{"compound": "LaAuCu2", "space_group": "R3m, no. 160", "method": "SevenNet-l3i5 (machine-learned potential)", "G_Hill [GPa]": 21.27, "polycrystalline Young's modulus (Hill) [GPa]": 58.71, "energy per atom referenced to the Amm2 structure [meV atom⁻¹]": 36.63, "Poisson's ratio (Voigt–Reuss–Hill average)": 0.380, "polycrystalline longitudinal sound velocity [km/s]": 3.423, "transverse sound velocity v_t of the polycrystalline aggregate [km/s]": 1.505}
{"compound": "Ti2Si", "space_group": "I4/mcm", "method": "LDA", "V/N [Å³ per atom]": 14.7}
{"compound": "NiFe", "space_group": "Pm-3m, no. 221", "method": "r²SCAN+SOC", "magnetic moment per atom [μ_B/atom]": 1.91, "expt.": "NiFe (alloy, Fm-3m): saturation moment per atom 1.64 μB (magnetic induction)"}
{"compound": "C2I6Se", "space_group": "P2_1/m, no. 11", "system": "at 3 GPa", "method": "HSE06+D3(BJ)", "theoretical E_gap [eV]": 0.38}
{"compound": "Li2Ge2Se3", "space_group": "C2/m, no. 12", "method": "r2SCAN", "V/N [Å³ per atom]": 23.4}
{"compound": "TaTiW4", "space_group": "C2/m, no. 12", "method": "N12", "density of states N(E) averaged over approximately E_F ± 0.2 eV [states/eV per atom]": 0.689}
{"compound": "ScOF", "space_group": "Pmmn, no. 59", "method": "vdW-DF", "theoretical E_gap [eV]": 4.62}
{"compound": "ordered MgAs0.5P3.5", "space_group": "P1, no. 1", "system": "-3% uniaxial strain parallel to [001]", "method": "HSE06", "theoretical direct band gap [eV]": 1.131, "strain energy per atom [meV atom⁻¹]": 6.942, "stress along the uniaxial loading direction (positive for tension) [GPa]": -3.663}